DFT results

According to r²SCAN+rVV10, the (0001) facet of S<sub>2</sub>Sb<sub>3</sub>Te (space group P-3m1) has a surface energy σ of 0.17 J m⁻².
According to r²SCAN+rVV10, the (10-11) facet of BiSc<sub>3</sub>Te<sub>2</sub> (space group R-3m) has a surface energy σ of 0.97 J m⁻².
According to r²SCAN+U, Ge<sub>2</sub>MgNiO<sub>6</sub> (space group C2/c) has a shear modulus G of 71 GPa and a Young's modulus E of 182 GPa.
At the r²SCAN+rVV10 level, DyO<sub>4</sub>V (space group I4<sub>1</sub>/amd) (remark: 4f levels left out) shows a calculated E<sub>g</sub> of 3.32 eV. In the lab, it shows a band gap of 3.65 eV (powder, diffuse reflectance).
At the r²SCAN+rVV10 level, ordered Sr<sub>0.75</sub>Ca<sub>0.25</sub>O (space group Pm-3m) shows a total magnetic moment per atom of 0.00 μB/atom.
At the r²SCAN+rVV10 level, CaCd<sub>7</sub>Te<sub>8</sub> (space group F-43m) shows a mean atomic volume of 35.7 Å³ per atom.
According to DFT-r2SCAN, the (101) surface of YMgCo2Ni2 (space group Imm2) has a surface energy σ of 1.78 J m⁻².
At the DFT-r2SCAN level, the (110) surface of RhPd2Be3 (space group P4/mmm) shows a surface energy σ of 2.21 J m⁻².
According to DFT-r2SCAN, Sc6Fe2In (space group Immm) has a compression modulus of 67 GPa.
According to DFT-r2SCAN, C1b MnPtSb has a shear modulus G of 35 GPa and a Young's modulus E of 96 GPa.
According to DFT-r2SCAN, Cu<sub>2</sub>S<sub>2</sub>SeSi (space group Imm2) has a shear modulus G of 36 GPa and a Young's modulus E of 94 GPa.
According to DFT-r2SCAN, CdInPS (space group Pmn2<sub>1</sub>) has a formation energy per atom of -0.58 eV/atom.
According to DFT-r2SCAN, the (1-11) facet of Bi<sub>14</sub>O<sub>24</sub>W (space group P1) has a surface energy σ of 0.25 J m⁻².
At the DFT-r2SCAN level, P<sub>2</sub>SSc<sub>3</sub> (space group Immm) shows a bulk resistivity at room temperature of 13.9 μΩ cm.
According to DFT-r2SCAN, Pr2MgGeO6 (space group P21/c) (temperature: 300, grain: 20) has a lattice thermal conductivity along [001] at 300 K obtained by solving the BTE with r2SCAN force constants of 5.39 W/m·K.
At the r²SCAN+rVV10 level, As<sub>2</sub>S<sub>6</sub>SnTl<sub>2</sub> (space group P-3) shows a mean atomic volume of 25.2 Å³ per atom. As measured, it has a volume of 25.17 Å³/atom (diffraction).